First-principles data

Compound  Symmetry  System  Functional  Remark  Heat of formation [eV per atom]  measured
Sn3SSe5  R3  ultrathin sheet, 1L  PBE+D3(BJ)  -  -0.3  -
ordered Hf0.75Zr0.25Se2  P-3m1  -  DFT (LDA)  -  -1.4  -
CaGaGeH  P3m1  -  DFT (LDA)  doubtful: it includes the strain energy of another functional's geometry  -0.6  -
TaNb5P6  Imm2  -  DFT-PBEsol  doubtful: it includes the strain energy of another functional's geometry  -1.1  -
Nb2Rh5Cu2Al5  P4mm  -  DFT-PBE  doubtful: it includes the strain energy of another functional's geometry  -0.7  -
Ag3Sb  Pmm2  -  DFT (LDA)  -  0.1  formation enthalpy = 1.13 kJ/mol (powder, EMF of galvanic cells against temperature)
ordered AlP0.5As0.5  Pm  -  DFT-r2SCAN  -  -0.7  -
In3Ga3P3SbAs2  Cm  -  optB88-vdW  doubtful: it includes the strain energy of another functional's geometry  -0.2  -
TaNb5O15  P1  -  DFT-r2SCAN  -  -2.9  -
ordered CuI0.75Cl0.25  P-43m  -  DFT-PBEsol  -  -0.3  -
ZrOs2  P63/mmc  -  DFT-PBEsol  -  -0.4  -
Mg4AsBr5  P-62m  -  PET-OMAD-S+D3(BJ) (machine-learned potential)  -  -1.3  -
KRbTa2O6  C2/m  -  DFT-PBE  doubtful: it includes the strain energy of another functional's geometry  -2.6  -
BAlAsSb  Cm  -  DFT-PBEsol  -  0.2  -
AlBNSb  R3m  -  DFT-PBEsol  -  -0.2  -
SnPb2CdZnSe5  Cm  -  DFT-PBE  -  -0.5  -
Au2CuSn3  Cmc2_1  -  PET-OMat-S (machine-learned potential)  -  -0.2  -
GaInO3  R32  -  LAK  doubtful: it includes the strain energy of another functional's geometry  -2.0  -
CrBr2Cl  -  sheet  DFT-PBE  doubtful: it includes the strain energy of another functional's geometry  -1.0  -
TiRuO4  Cmmm  -  SevenNet-l3i5 (machine-learned potential)  -  -1.9  -
ThAl2Pt  Cmcm  -  DFT-r2SCAN  -  -0.9  -
K3NaTe2O8  P-3m1  -  DFT-PBEsol  -  -1.4  -
TiWGe2Si2  F222  -  DFT (LDA)  doubtful: it includes the strain energy of another functional's geometry  -0.3  -
CdCoTe2  R3m  -  DFT-PBE  not the ground state; doubtful: it includes the strain energy of another functional's geometry  0.0  -